Simulation summary

## β-BeO
Tersoff (force field) results
mean atomic volume: 7.9 Å³/atom
experimental value: volume 6.97 Å³/atom (diffraction)

## CoGe in P6/mmm
MACE-MPA-0 (machine-learned potential) results
mean atomic volume: 13.7 Å³/atom